First-principles data

* cubic MnCo$_{7}$ (space group Fm-3m, No. 225), at 6 GPa: MEAM (force field) cell volume per atom 10.8 Å³/atom
* BNH5Br (space group Cmc21): HSE06+D3 cell volume per atom 11.0 Å³/atom
* ε-bismuth(III) oxide (space group Pccn, No. 56), +2% uniaxial strain along [100]: PBEsol cell volume per atom 17.8 Å³/atom; vs measured: unstrained Bi2O3 (Pccn): volume 17.62 Å³/atom (293 K, diffraction)
* hexagonal Zr$_{3}$O (space group P6$_{3}$22, No. 182), at 15 GPa: PBEsol cell volume per atom 16.0 Å³/atom; vs measured: Zr3O (R-3c) at ambient pressure: volume 17.83 Å³/atom (diffraction)
* trigonal Fe$_{7}$Co$_{2}$ (space group P-3m1, No. 164), +1% biaxial strain in the (0001) plane: PET-OMat-S (machine-learned potential) cell volume per atom 11.7 Å³/atom
* rhombohedral CaRhCl$_{6}$ (space group R-3, No. 148): PBEsol cell volume per atom 22.9 Å³/atom
* hexagonal In$_{3}$AuAl$_{3}$Ge$_{2}$ (space group P-62m, No. 189), +2.4% biaxial strain in the (10-10) plane: r2SCAN cell volume per atom 20.5 Å³/atom
* monoclinic NiAg$_{2}$CuO$_{4}$ (space group P2/m, No. 10), -1% biaxial strain in the (001) plane: r2SCAN cell volume per atom 11.3 Å³/atom
* orthorhombic Ce$_{2}$O$_{2}$Cl$_{5}$ (space group Cmmm, No. 65), -0.75% biaxial strain in the (010) plane: r2SCAN+D3(BJ)-ATM cell volume per atom 26.4 Å³/atom
* tetragonal Pb$_{2}$CdSSe$_{2}$ (space group I4mm, No. 107): PET-OMAD-S (machine-learned potential) cell volume per atom 25.5 Å³/atom
* Sn4S4SeTe3 (space group P3m1), -1% biaxial strain in the (0001) plane: rev-vdW-DF2 cell volume per atom 26.4 Å³/atom
* IrCu11 (space group P-62m), -1.5% biaxial strain in the (11-20) plane: PET-OMat-S (machine-learned potential) cell volume per atom 12.0 Å³/atom
* triclinic Rb$_{2}$Sb$_{2}$OSe$_{3}$ (space group P1, No. 1): MACE-MPA-0 (machine-learned potential) cell volume per atom 36.1 Å³/atom
* rhombohedral Te$_{3}$As$_{4}$ (space group R-3m, No. 166), -1.2% biaxial strain in the (0001) plane: r2SCAN+D3(BJ) cell volume per atom 25.4 Å³/atom
* Ruddlesden-Popper Sr2TiO4 (space group I4/mmm), +0.5% biaxial strain in the (001) plane: PBEsol cell volume per atom 13.5 Å³/atom; vs measured: unstrained Sr2TiO4 (I4/mmm): volume 13.58 Å³/atom (diffraction)
* rhombohedral magnesium cyanamide (MgCN$_{2}$) (space group R-3m, No. 166), -0.5% biaxial strain in the (11-20) plane: PBEsol cell volume per atom 10.8 Å³/atom
* rhombohedral Cs$_{3}$MoO$_{3}$H$_{3}$ (space group R3, No. 146): PBEsol cell volume per atom 19.7 Å³/atom
* orthorhombic Sc$_{2}$TaCo$_{2}$ (space group Cmmm, No. 65): PBEsol cell volume per atom 16.7 Å³/atom
* orthorhombic ordered Hg$_{0.75}$Zn$_{0.25}$S$_{0.5}$Se$_{0.5}$ (space group Cmm2, No. 35), -3% uniaxial strain along [100]: PBEsol cell volume per atom 25.2 Å³/atom
* tetragonal GaPd$_{6}$Te (space group P4/mmm, No. 123): HSE06 cell volume per atom 15.6 Å³/atom
* trigonal PtIr$_{2}$Si$_{2}$ (space group P-3m1, No. 164): PET-OMat-S (machine-learned potential) cell volume per atom 14.9 Å³/atom
* U2PtC2 (space group I4/mmm): PBEsol cell volume per atom 15.0 Å³/atom
* W6Mo3Cr3C7N5 (space group P1), +0.5% biaxial strain in the (001) plane: MACE-MPA-0 (machine-learned potential) cell volume per atom 9.9 Å³/atom
* rhombohedral Y$_{3}$C (space group R-3m, No. 166), at 0.5 GPa: r2SCAN cell volume per atom 25.5 Å³/atom
* triclinic C$_{13}$H$_{12}$N$_{2}$O$_{2}$ (space group P-1, No. 2), at 2 GPa: PET-OMat-S+D3(BJ) (machine-learned potential) cell volume per atom 8.3 Å³/atom; vs measured: C13H12N2O2 (P-1) at ambient pressure: volume 10.06 Å³/atom (298 K, diffraction)
* tetragonal MgZrN$_{2}$ (space group I4$_{1}$/amd, No. 141): BEEF-vdW cell volume per atom 11.6 Å³/atom
* cubic Ca$_{2}$ZnGe (space group Fm-3m, No. 225): mBEEF cell volume per atom 24.6 Å³/atom
* orthorhombic oxygen (O) (space group Cmme, No. 67): rVV10 cell volume per atom 11.9 Å³/atom
* orthorhombic VCr$_{5}$RhNi (space group Pmm2, No. 25): r2SCAN (remark: doubtful) cell volume per atom 12.1 Å³/atom
* rhombohedral Al$_{5}$Ga$_{2}$P$_{6}$As (space group R3m, No. 160), at 4 GPa: r2SCAN cell volume per atom 19.9 Å³/atom
* tetragonal GdPt$_{3}$Ge (space group P4mm, No. 99): r2SCAN cell volume per atom 18.8 Å³/atom
* trigonal In$_{2}$AlN$_{3}$ (space group P3m1, No. 156), +1% uniaxial strain along [0001]: r2SCAN cell volume per atom 13.9 Å³/atom